r2SCAN run on LaBeBO₄ in P6₃ finished: net spin moment = 0.00 μB/atom
r2SCAN run on HB₃O₅ in P2₁ finished: ρ = 3.08 g/cm^3, signed distance to the hull of all other phases (positive above) = 83 meV per atom, cohesive energy (E_coh) = 6.12 eV atom⁻¹
PBE run on GdAl3(BO3)4 in R32 finished: average volume per atom = 9.3 Å³/atom [experiment: volume = 9.06 Å³/atom (diffraction)]
r2SCAN run on NbIn4S2 in P3m1 finished: ρ = 6.25 g/cm^3, cohesive energy (E_coh) = 3.72 eV atom⁻¹, DOS at EF = 0.445 per eV per atom